First-principles data

With DFT-HSE06, we obtain for Hf2NiS4 in Cm, monoclinic a highest zone-centre vibration of the computed cell of 376.8 cm⁻¹.
With DFT-r2SCAN, we obtain for KInCl4 in I41/a a highest zone-centre vibration of the computed cell of 317.3 cm⁻¹.
With DFT-r2SCAN, we obtain for cuprous aluminum chloride in I-4, tetragonal a highest zone-centre vibration of the computed cell of 498.9 cm⁻¹.
Calculations on CuCrO2 in Cmcm (-3% uniaxial strain along [100]) with PET-OMat-S (machine-learned potential) yield a highest zone-centre vibration of the computed cell of 716.5 cm⁻¹.
With DFT-r2SCAN, we obtain for Cu2Al2SO3 in Pm, monoclinic a highest zone-centre vibration of the computed cell of 675.8 cm⁻¹.
Calculations on ordered Al0.75In0.25N in P-43m, cubic with r2SCAN+D4 yield a highest zone-centre vibration of the computed cell of 708.2 cm⁻¹ and an energy of mixing from AlN and InN in the F-43m structure of 59.06 meV/atom.
Calculations on LiAgCdSiSe3Te in P1, triclinic with DFT-HSE06 yield a highest zone-centre vibration of the computed cell of 423.0 cm⁻¹ and an energy of mixing from Ag2CdSiSe3Te and Li2CdSiSe3Te in the Cm structure of -2.720 meV/atom.
With DFT-HSE06, we obtain for KMg2BO3Cl2 in R32, rhombohedral a highest zone-centre vibration of the computed cell of 1293 cm⁻¹.
With HSE06+D3(BJ), we obtain for CdN2F2 in C2/m, monoclinic (remark: doubtful: the result may have an error that comes from the set-up or the analysis) a highest zone-centre vibration of the computed cell of 2479 cm⁻¹.
Calculations on CMo2 in P-3m1 with PET-OMat-S (machine-learned potential) yield a highest zone-centre vibration of the computed cell of 647.8 cm⁻¹.
With DFT (LDA), we obtain for Ca2AuSb in I4/mmm, tetragonal a highest zone-centre vibration of the computed cell of 236.9 cm⁻¹.
Calculations on Ga2S5 in C2/m, monoclinic with r2SCAN+D3(BJ) yield a highest zone-centre vibration of the computed cell of 420.7 cm⁻¹.
With DFT-r2SCAN, we obtain for La8AgAuAl2 in I4/mmm (remark: doubtful: the cells may differ in a second way, such as a distortion that only some of them made, so their differences needn't come from the stated change) a highest zone-centre vibration of the computed cell of 219.8 cm⁻¹.
With r2SCAN+D4, we obtain for Rb2Cd2F4BrCl in I4mm, tetragonal a highest zone-centre vibration of the computed cell of 429.7 cm⁻¹.
Calculations on zinc cyanamide in C2/m, monoclinic with DFT-PBEsol (remark: doubtful: it relaxed to a cell whose proportions differ from the given one's by over 8%) yield a highest zone-centre vibration of the computed cell of 2073 cm⁻¹.
Calculations on Ba2Sc2Ag2S4TeSe in Amm2 with DFT-PBEsol yield a highest zone-centre vibration of the computed cell of 292.7 cm⁻¹.
Calculations on BeHgS2 in P-4m2 with DFT-r2SCAN yield a highest zone-centre vibration of the computed cell of 527.1 cm⁻¹.
Calculations on Li2PbGeSe2S2 in Fmm2, orthorhombic with PET-OMat-S (machine-learned potential) yield a highest zone-centre vibration of the computed cell of 363.3 cm⁻¹ and an energy of mixing from Li2PbGeSe4 and Li2PbGeS4 in the I-42m structure of 5.683 meV/atom.
Calculations on RbICl2 in R-3m with SG4 yield a highest zone-centre vibration of the computed cell of 265.7 cm⁻¹.
With MACE-MPA-0 (machine-learned potential), we obtain for Cs2ThBr3Cl2I in Fmm2, orthorhombic a highest zone-centre vibration of the computed cell of 259.8 cm⁻¹.
With PET-OMat-S (machine-learned potential), we obtain for WMo2 in Fmmm, orthorhombic a highest zone-centre vibration of the computed cell of 261.2 cm⁻¹.
With DFT-HSE06, we obtain for Ag2CdGeS2Te2 in C2 a highest zone-centre vibration of the computed cell of 359.7 cm⁻¹.
Calculations on CaCoOS in Cmc21 (+1.5% shear strain between [010] and [100]) with DFT-HSE06 yield a highest zone-centre vibration of the computed cell of 654.2 cm⁻¹, a largest spin moment on one atom of 2.444 μB, an energy relative to the unstrained cell of 0.457 meV/atom and a shear stress of 0.575 GPa. When unstrained CaCoOS (P63mc) is measured, the ordered moment is 2.72 μB (for Co, 8 K, neutron powder diffraction).
Calculations on KNaIn2Br4 in P2/m, monoclinic with DFT-HSE06 yield a highest zone-centre vibration of the computed cell of 133.6 cm⁻¹.